Formula  Symmetry  System  Theory  Result  measured
Mg₂TiO₄ (magnesium orthotitanate)  Pnma, #62  temperature: 300  r2SCAN  r2SCAN Boltzmann-transport lattice thermal conductivity κl along the best-conducting direction at 300 K 6.00 W/mK; isotopically pure average lattice thermal conductivity at 300 K (r2SCAN, BTE) 5.10 W/mK; proportion of heat-carrying phonon scattering due to four-phonon interactions in an r2SCAN BTE calculation at 300 K 7 %; thermal-conductivity-weighted median phonon mean free path at 300 K from r2SCAN BTE calculations 16.3 nm  -
NSF3  P63mc  -  HSE06  theoretical minimum direct band gap 6.49 eV  -
KCu₂AsS₄  I4̄2m, #121  -  r2SCAN  density ρ 3.67 g/cm3; E_coh 3.38 eV/atom  -
C40 vanadium disilicide  P6₂22, #180  -  r2SCAN  formation energy from the elements -0.5 eV/atom  formation enthalpy = -112 kJ/mol (give or take 0.021, by high-temperature calorimetry)
HfSiSe  P4/nmm  -  r2SCAN+rVV10, from the optical spectrum  free-carrier plasma frequency ωp 2.31 eV  -
Cs₂Cd₃As₃  P4/nmm, #129  -  r2SCAN  formation energy from the elements -0.4 eV/atom  -
Ti₄N₃  Pm3̄m, #221  -  r2SCAN  V/N 11 Å³ per atom  -
LaCuAl₄Ge₂  R3̄m, #166  -  phonons alone in PBEsol, at 300 K  300 K mean free path of conduction electrons 16.4 nm  -